Computed values

[hybrid DFT (HSE06)] AlIn6GaN8 (space group P3m1): calculated band gap = 1.1 eV
[DFT (PBEsol)] ordered Si0.5Ge0.375Sn0.125 (space group Cm): shortest distance from Ge to its first shell of neighbours = 2.365 Å, longest distance from Ge to its first shell of neighbours = 2.597 Å
[DFT (LDA)] CdCu2Se4Si (space group I-42m): bulk modulus = 75 GPa
[hybrid DFT (HSE06)] O6PbTa2 (space group C2/m): bulk modulus = 102 GPa
[DFT (r2SCAN)] SrZn2As2 (space group P-3m1): density = 5.451 g/cm³, mean distance to the nearest neighbour = 2.660 Å, lattice constant a = 4.218 Å, lattice constant c = 7.280 Å, mean distance from the As site to its 4 nearest neighbours = 2.553 Å [observed: a = 4.223, c = 7.268 Å (powder X-ray diffraction)]
[DD-r²SCANH] FrRb2Ag3Bi2 (space group R-3m): calculated smallest direct gap = 1.993 eV
[DFT (r2SCAN)] AgCa6Pt (space group Amm2), uniaxial strain ε = +0.75% along [010] (remark: without LO-TO splitting): highest zone-center phonon frequency = 197 cm⁻¹
[DFT (PBEsol)] As4Ga7Sb3 (space group R3m), at 8 gigapascals (remark: without LO-TO splitting): highest zone-center phonon frequency = 289 cm⁻¹
[SG4] BaHIO (space group P6_3mc) (remark: without LO-TO splitting): highest zone-center phonon frequency = 3624 cm⁻¹
[r²SCAN+SOC] Ta2Si (space group I4/mcm): density of states within about 0.2 eV of the Fermi level = 0.404 states/eV per atom
[DD-PBE0] zinc-blende GaN (space group F-43m), -3% uniaxial strain along [111]: calculated band gap = 3.0 eV [observed: unstrained GaN (zincblende, F-43m): band gap 3.3 eV (0 K)]
[r²SCAN+D4] ringwoodite (Mg2O4Si), ε_biax = +1% in the (110) plane: energy relative to the unstrained cell = 2.398 meV/atom, mean in-plane stress, positive in tension = 4.080 GPa
[AM05] Sc2SbSe (space group R-3m): density of states within about 0.2 eV of the Fermi level = 0.484 states/eV per atom, mean Fermi velocity = 4.829 10⁵ m/s
[DFT (r2SCAN)] B1 CdS, uniaxial strain ε = -0.5% along [111]: volume = 20 Å³ per atom [observed: unstrained CdS (F-43m): volume 24.81 Å³/atom (diffraction)]
[DFT (PBEsol)] wolframite-type InO4V, ε_biax = +1.5% in the (001) plane: energy relative to the unstrained cell = 3.990 meV/atom, mean in-plane stress, positive in tension = 3.795 GPa
[GAM] Cl6MgSrTl2 (space group R-3): elastic constant C44 = 2.18 GPa
[HISS+SOC] As5Ga3In3Sb (space group Pmm2): mean electron effective mass = 0.05 electron masses
[HSEsol+SOC] Ta4GaGe (space group I422): density of states within about 0.4 eV of the Fermi level = 0.409 states/eV per atom
[DFT (PBEsol)] Al5As4In2P3 (space group R3m): lowest optical phonon at the zone centre (negative if imaginary) = 32.94 cm⁻¹
[hybrid DFT (HSE06)] ilmenite NiO3Ti, uniaxial strain ε = -0.5% along [0001] (remark: not the ground state): largest spin moment on one atom = 1.739 μB, energy relative to the unstrained cell = 0.186 meV/atom, uniaxial stress, positive in tension = -1.188 GPa [observed: unstrained NiO3Ti (trigonal, R-3): ordered moment 2.2 μB (for Ni, 4.2 K)]
[r²SCAN+D3(BJ)] ordered Y2Al0.5Ga0.5N3 (space group C2/m): mean electronic relative permittivity = 8.037, long-wavelength refractive index (mean over directions) = 2.835
[DFT (r2SCAN)] chalcostibite CuS2Sb: lowest optical phonon at the zone centre (negative if imaginary) = 35.20 cm⁻¹, mean lattice thermal conductivity at 300 K = 3.210 W/(m K), mean lattice thermal conductivity at 300 K with a single isotope of each element = 3.220 W/(m K) [observed: thermal conductivity 1.5 W/(m K) (300 K)]
[hybrid DFT (HSE06)] Mg4ScAg (space group P4/mmm): calculated band gap = 0.0 eV
[SCAN] CsLiSe (space group P4/nmm) (remark: doubtful): mean electron effective mass = 0.66 electron masses
[SevenNet-l3i5+D3(BJ) (machine-learned potential)] cinnabar (HgS) (space group P3_221), +1.5% [0001]/[1-100] shear strain (remark: without LO-TO splitting): highest zone-center phonon frequency = 327 cm⁻¹ [observed: unstrained HgS (P3121): highest zone-centre phonon 342 cm⁻¹ (Raman and infrared spectroscopy)]
[DFT (r2SCAN)] CsNaSeF6 (space group P312), -1% biaxial strain in the (0001) plane: lattice constant a = 5.707 Å, lattice constant c = 6.393 Å, density = 3.213 g/cm³, mean distance to the nearest neighbour = 2.102 Å, shortest distance from Cs to its first shell of neighbours = 3.000 Å, longest distance from Cs to its first shell of neighbours = 3.000 Å
[DFT (PBEsol)] Au2CdS2SeSiTe (space group Cm) (remark: doubtful: it relaxed to a cell whose proportions differ from the given one's by over 8%): transverse speed of sound in a polycrystal = 1.431 km/s, elastic Debye temperature = 167.3 K
[DFT (PBEsol)] PSr2 (space group Pnnm): density of states within about 0.2 eV of the Fermi level = 0.973 states/eV per atom, Drude plasma energy (mean over directions) = 2.167 eV, resistivity times mean free path, ρλ (mean over directions) = 28.59 10⁻¹⁶ Ω m²
[optB86b-vdW] F (space group C2/m): lowest optical phonon at the zone centre (negative if imaginary) = 43.49 cm⁻¹
[BEEF-vdW] InAlZn2 (space group P4/mmm): lowest optical phonon at the zone centre (negative if imaginary) = 17.80 cm⁻¹
[DFT (PBEsol)] ordered In0.25Ga0.25Al0.5Sb0.5As0.5 (space group Cm): formation energy = -0.2 eV per atom
[r²SCAN+D3(BJ)] AlCCl4CuO (space group P-1), uniaxial strain ε = -1% along [100] (remark: without LO-TO splitting): highest zone-center phonon frequency = 2167 cm⁻¹